Calculated properties

TlCo2AlO6 [C2/m, No. 12] | HSE06 | bulk modulus in HSE06 150 GPa | shear modulus in HSE06 76 GPa | Young's modulus in HSE06 195 GPa
Ba2ZnPuO6 [Fm-3m, No. 225] | r2SCAN | volume 14.4 Å³ per atom
CaLuAgTe3 [R3m] | r2SCAN | electronic permittivity by r2SCAN 7.53
BaHgO2 [P63/mmc] | r2SCAN | density 6.54 g/cm³ | energy above competing phases 21 meV/atom | cohesive energy 3.80 eV/atom
Ba3O(CO4) [I4/mcm, No. 140] | r2SCAN | magnetic moment 0.00 μB per atom
Cs2SnGeI6 [I4/m, No. 87] | HSE06 | theoretical least direct gap 0.72 eV; vs experimental value: Cs2SnGeI6 (alloy, R3m): band gap = 1.5 eV (film, optical absorption)
Li2ZnB2O5 [P21/c, No. 14] | HSE06 | volume 8.0 Å³ per atom
Cs2CdO2 [Pbcn] | HSE06 | theoretical least direct gap 3.00 eV
NaY2InS4 [P2/m, No. 10] | HSEsol | theoretical band gap 1.15 eV
Sr2MgUO6 [P21/c] | HSE06 | theoretical least direct gap 4.04 eV
NaMoReO6 [F-43m, No. 216] | PBE | magnetic moment 0.00 μB per atom
Li4SrAs2 [R-3m, No. 166] | DD-r2SCANH with spin-orbit coupling | theoretical band gap 1.80 eV
Na2Zn6O7 [P-6, No. 174] | r2SCAN | density 4.72 g/cm³ | energy above competing phases 150 meV/atom | cohesive energy 3.52 eV/atom
LiPdF3 [R3c, No. 161] | HSE06 | magnetic moment 0.00 μB per atom
Be3PN [Imma] | r2SCAN | volume 9.0 Å³ per atom
K2SiB6P [R-3m, No. 166] | r2SCAN+rVV10 | density 2.36 g/cm³ | energy above competing phases 78 meV/atom | cohesive energy 4.98 eV/atom